We ran HSEsol on monoclinic chromium(III) chloride and found that its net spin moment is 0.75 μ_B/atom. In experiments on CrCl3 (R-3), the saturation moment per atom is 0.72 μB (in a saturating field, magnetometry).

We ran DFT (r2SCAN) on CeB₄ (cerium tetraboride) [P4/mbm] and found that its cell length a is 7.179 Å and its c is 4.075 Å. When it is measured, a = 7.205, c = 4.09 Å (UB4 type, X-ray diffraction).

When Co₂SiO₄ (cobalt orthosilicate) [Pnma] is calculated with LAK, the formation enthalpy is -2.04 eV atom⁻¹. In the lab, it shows a formation enthalpy of -1412 kJ/mol, or -2.0906 eV/atom (olivine, 298.15 K).

When B2 CdTm is calculated with revPBE, the cell length a is 3.731 Å. Experimentally, it has a = 3.663 Å (CsCl type, 298 K).

We ran r2SCAN+rVV10, corrected for spin-orbit coupling on CeIr₂ [Fd3̄m] and found that its formation enthalpy is -0.81 eV atom⁻¹.

When CaP₂Zn₂ [P3̄m1] is calculated with HSE06+D3, the formation enthalpy is -0.84 eV atom⁻¹.

We ran SCAN on paraelectric antimony sulfoiodide and found that its elastic constant C33 is 25.3 GPa, its elastic constant C44 is 15.9 GPa and its elastic constant C66 is 12.7 GPa.

We ran vdW-DF-cx on spinel mercury chromium sulfide and found that its Cr spin magnetic moment ms is 2.69 μB. In the lab, it shows an ordered moment of 2.71 μB (for Cr, 4.2 K).

We ran r2SCAN+rVV10 on monoclinic potassium ytterbium tungstate (remark: the highest of several in any direction; with HSE06's ε∞) and found that its zone-centre longitudinal optic mode frequency is 951 cm⁻¹.

When fcc cesium is calculated with DFT (PBEsol), the atomic volume is 109.0 Å3/atom. In the lab, Cs (Im-3m) shows a volume of 111.66 Å³/atom (78 K, diffraction).

When cubic ZrO2 [Fm-3m] is calculated with DFT (PBE), the atomic volume is 11.2 Å3/atom. Experiment gives it a volume of 10.99 Å³/atom (diffraction).

We ran DFT (r2SCAN) on Ba(N₃)₂ (barium azide) [P2₁/m] and found that its high-frequency relative permittivity is 2.93.

We ran DFT (r2SCAN) on cubic Laves phase HoPt₂ and found that its atomic volume is 18.4 Å3/atom. As measured, it has a volume of 18.19 Å³/atom (diffraction).

We ran DFT (r2SCAN) on monoclinic tungsten trioxide [P2₁/c] and found that its atomic volume is 13.5 Å3/atom. As measured, WO3 (P21/c) has a volume of 13.22 Å³/atom (diffraction).

We ran PBE+D3 on YNi₂B₂C (yttrium nickel borocarbide) [I4/mmm] and found that its P-wave velocity is 6.92 km s⁻¹, its shear-wave speed is 3.55 km s⁻¹ and its Debye temp. is 534 K. Measurements on YNi2B2C (I4/mmm) find a Debye temperature of 489 K (calorimetric, specific heat).

When Sc3CrO6 [R-3] is calculated with r2SCAN+rVV10, the Cr spin magnetic moment ms is 2.42 μB.